Calculations on ZrAl3-type Pd<sub>3</sub>In ((001)-plane biaxial strain: +0.5%) with DFT (LDA) yield a theoretical VBM–CBM gap of 0.00 eV.
Calculations on HfTa<sub>2</sub>Ge<sub>2</sub> (P4/mbm) (-1% [110] uniaxial strain) with hybrid DFT (HSE06) yield a theoretical VBM–CBM gap of 0.00 eV.
Calculations on Sr<sub>2</sub>YScCu<sub>4</sub>Zn<sub>4</sub> (C2/m) with hybrid DFT (HSE06) yield a theoretical VBM–CBM gap of 0.00 eV.
Calculations on ZrIr<sub>6</sub>Al (P4/mmm) (uniaxial [001] strain of +2%, laterally clamped) with vdW-DF-cx yield a theoretical VBM–CBM gap of 0.00 eV.
With HSE06+D3(BJ), we obtain for C<sub>16</sub>H<sub>14</sub>IN<sub>3</sub>S<sub>2</sub> (P1) (P = 4.5 GPa) a theoretical VBM–CBM gap of 3.23 eV.
With B1WC, we obtain for AcCd<sub>2</sub>BiO<sub>6</sub> (R3) (R3 chemical order, 62% hetero-pairs) a theoretical VBM–CBM gap of 1.91 eV.
As measured, GeO2 (rutile, P42/mnm) has a band gap of 4.68 eV (10 K, optical absorption). With GW (G₀W₀@r²SCAN), we obtain for GeO<sub>2</sub> (C2/m) a theoretical VBM–CBM gap of 4.71 eV.
With N12-SX, we obtain for K<sub>2</sub>Al<sub>2</sub>S<sub>3</sub>Te (C2) (constrained to the Ag<sub>2</sub>Al<sub>2</sub>S<sub>3</sub>Te lattice) a theoretical VBM–CBM gap of 3.52 eV.
With hybrid DFT (HSE06), we obtain for Ru<sub>5</sub>Pt<sub>4</sub> (I4/mmm) a theoretical VBM–CBM gap of 0.00 eV.
With DFT (PBEsol), we obtain for ZrAl3-type MnPd<sub>3</sub> ((100)-plane biaxial strain: +1%) a theoretical VBM–CBM gap of 0.00 eV.
With hybrid DFT (HSE06), we obtain for Pt2NiAgCo8 (P2/m) a theoretical VBM–CBM gap of 0.00 eV.
Calculations on Cd<sub>2</sub>HgZnS<sub>4</sub> (Pm) ((001)-plane biaxial strain: +3%) with DFT (LDA) yield a theoretical VBM–CBM gap of 0.38 eV.